PdS2Cl6 (space group P-1, #2) (at 1 gigapascals) was studied in HSE06+D3 (remark: without LO-TO splitting), where its top optical phonon equals 529 cm⁻¹.
CdZnTe2 (space group Pmc21) was studied in hybrid DFT (HSE06), where its highest zone-centre vibration of the computed cell equals 175.1 cm⁻¹.
Zn3SiGe2P6 (space group C2) was studied in DFT (LDA), where its energy of formation equals -0.23 eV per atom.
SrMoF6 (space group I4/m, #87) (uniaxial [110] strain of +1%) was studied in DFT (r2SCAN) (remark: doubtful: the run may have ended in a false, metastable or unconverged electronic or spin state), where its density of states within about 0.2 eV of the Fermi level equals 0.717 states/eV per atom and its spin polarisation near the Fermi level equals 100 %.
Within GAM, SiSO (space group I212121, #24) (remark: doubtful: the cell and its end members may not have kept one structure) is found to have an energy of mixing from SiS2 and SiO2 in the I-42d structure of 95.10 meV/atom.
KCoO2 (space group P4/nmm, #129) (-2% (001) biaxial strain) was studied in DFT (r2SCAN) (remark: not the ground state), where its volume equals 14.0 Å³ per atom. Experimentally, unstrained KCoO2 (P4/nmm) has a volume of 14.36 Å³/atom (diffraction).
MgCu (space group P4/mmm, #123) (lattice parameters set to MgNi values) was studied in DFT (r2SCAN) (remark: without LO-TO splitting), where its top optical phonon equals 298 cm⁻¹.
Within DFT-PBEsol, RbHgBiBrCl5 (space group P1) is found to have a mean electron mass of 0.95 electron masses.
CaHgO2 (space group R-3m, #166) (uniaxial [11-20] strain of +3%) was studied in DFT-PBEsol, where its volume equals 17.3 Å³ per atom.
Within PET-OMat-S (machine-learned potential), Rb2Ag2ThS4 (space group C2/m) is found to have a lowest optical phonon at the zone centre (negative if imaginary) of 44.46 cm⁻¹.
Within DFT (r2SCAN), BeCdGeS3O (space group P1) is found to have a mean electron mass of 0.26 electron masses.
Within PET-MAD-S 1.6 (machine-learned potential), Hf2SnGeO8 (space group Cmmm, #65) is found to have a bulk modulus of 224 GPa.